Simulation summary

GGA-PBEsol run on Na4KI5 (No. 71), neutral antisite K on the Na sublattice (K_Na) (site 1 of 2), relative to the pure elements, supercell of 30 atoms finished: E_form = -0.31 eV
r²SCAN run on In3NiY3Si2 (No. 157), neutral antisite Y on the In sublattice (Y_In), 27-atom simulation cell finished: DOS near E_F (about ±0.4 eV) = 0.460 states/eV per atom
r²SCAN run on Zn6MgO7 (No. 8), substitutional Ag on the Zn site (Ag_Zn) (site 3 of 6), sublattice concentration 1/18 finished: unit-cell parameter a = 14.00 Å, b lattice parameter = 3.242 Å, cell length c = 7.925 Å, mean dopant-site bond length (CN = 4) = 2.211 Å, atomic volume change ΔΩ/Ω_0 = 1.327 %
PET-OMat-S (machine-learned potential) run on Sn2PbTe3 (No. 71) finished: volume per atom = 33.8 Å^3/atom
optB86b-vdW run on Ga2Au2Y (100) surface (No. 139), slab thickness = 7.9 Å finished: electron work function = 4.32 eV
HISS run on Pd3Au3Ag3In4Sn2 (R3) finished: calculated E_g = 0.00 eV
MACE-MPA-0 (machine-learned potential) run on In2AgAu9 (No. 123), neutral Au-site vacancy (V_Au) (site 3 of 4), relative to the pure elements, supercell of 24 atoms finished: E_form = 0.25 eV
HSE run on SnCu2Tl2Se4 (110) surface (No. 42), slab thickness = 8.0 Å finished: electron affinity = 4.25 eV
r²SCAN run on Ir2Mo (No. 141) finished: enthalpy of formation = -0.28 eV/atom
DFT-LDA run on ZrSnS2Se2 (C2/m), sheet, 3 layers finished: cleavage energy = 0.25 J/m^2
BEEF-vdW run on La4Cu2O (I4/mmm), neutral O vacancy, 35-atom cell, from the pure elements (remark: doubtful: it includes the strain energy of another functional's geometry) finished: E_form = 6.47 eV
r²SCAN+D3(BJ)-ATM run on Li2RuBr6 (P-31m) finished: spin polarization near E_F = -100 %, maximum site-projected spin moment = 1.437 μB
optB88-vdW run on TaAs (No. 109), substitutional Si on the As site (Si_As), sublattice concentration 1/18 (remark: doubtful: it includes the strain energy of another functional's geometry) finished: substitution energy E_sub = 0.56 eV
TM run on Al2AuRh2MnTi2 (No. 115) finished: DOS near E_F (about ±0.4 eV) = 0.402 states/eV per atom
r²SCAN run on InAuYb (10-10) surface (No. 189), slab thickness = 13.5 Å (remark: doubtful) finished: DOS near E_F (about ±0.2 eV) = 1.592 states/eV per atom
MS1 run on Cu2ScCaGe2 (No. 164) finished: enthalpy of formation = -0.59 eV/atom
GGA-PBEsol run on Sr5N2S2 (No. 12) finished: direction-averaged hole mass m_h (harmonic mean) = 2.092 m_e, polycrystalline shear modulus in the Voigt-Reuss-Hill approximation = 26.01 GPa, VRH-averaged elastic modulus E = 67.01 GPa, Hill-averaged Poisson ratio = 0.288, longitudinal acoustic velocity (polycrystalline average) = 4.667 km/s
r²SCAN run on PdNiPt2Fe8 (No. 12) finished: DOS near E_F (about ±0.4 eV) = 0.715 states/eV per atom, spin polarization near E_F = -60.38 %, maximum site-projected spin moment = 2.963 μB
r²SCAN run on YRuPO (P4/nmm), neutral O vacancy, 32-atom cell, from the pure elements finished: E_form = 5.80 eV
MACE-MPA-0 (machine-learned potential) run on Cu4Ni5 (001) surface (No. 139), slab thickness = 5.2 Å finished: specific surface energy = 1.94 J/m^2
r²SCAN run on DyVO4 (I41/a), (001) surface, 5.6 Å film (remark: doubtful: the cell isn't fully relaxed) finished: calculated E_g = 1.27 eV [observed: bulk DyVO4 (I41/amd): band gap 3.65 eV (powder, diffuse reflectance)]
r²SCAN run on InZnPtZr, (110) slab, approx. thickness 9 Å, Cd instead of the outermost In (remark: doubtful) finished: DOS near E_F (about ±0.2 eV) = 0.675 states/eV per atom
DFT-LDA run on 1T-NbTe2, atomically thin sheet, 1-layer finished: enthalpy of formation = -0.37 eV/atom
r²SCAN+rVV10 run on Co3AsO8 (No. 166) finished: DOS near E_F (about ±0.4 eV) = 0.488 states/eV per atom, spin polarization near E_F = -75.28 %, maximum site-projected spin moment = 0.478 μB
r²SCAN run on Rh2TaMg (110) surface (No. 123), slab thickness = 10.7 Å (remark: doubtful: it includes the strain energy of another functional's geometry) finished: specific surface energy = 1.87 J/m^2
MACE-MPA-0 (machine-learned potential) run on RuUB4 (No. 65), neutral B-site vacancy (V_B) (site 2 of 3), relative to the pure elements, supercell of 24 atoms finished: E_form = 2.08 eV
r²SCAN+rVV10 run on InSe3 (No. 1), substitutional Bi on the Se site (Bi_Se) (site 6 of 6), with 2.78% bismuth finished: total spin magnetic moment of the cell = 1 μB, maximum site-projected spin moment = 0.313 μB
r²SCAN+D3(BJ) run on KIBr2 (No. 166), neutral antisite I on the Br sublattice (I_Br), 28-atom simulation cell finished: calculated maximum gap around the Fermi energy = 1.878 eV, calculated electronic gap between occupied and empty levels = 1.878 eV
HISS run on CrZrVHfN4 (No. 25) finished: calculated E_g = 0.00 eV
r²SCAN+SOC run on AuPt5 (110) surface (No. 123), slab thickness = 7.9 Å finished: electron work function = 5.59 eV
HSE run on AgPbAsS3 (P21/c), (001) surface, 7.3 Å film finished: E_vac − E_VBM = 5.58 eV
r²SCAN+rVV10 run on Ti3W (Cmcm), neutral W-on-Ti antisite (14-fold site), 32-atom cell, W-rich finished: E_form = 0.27 eV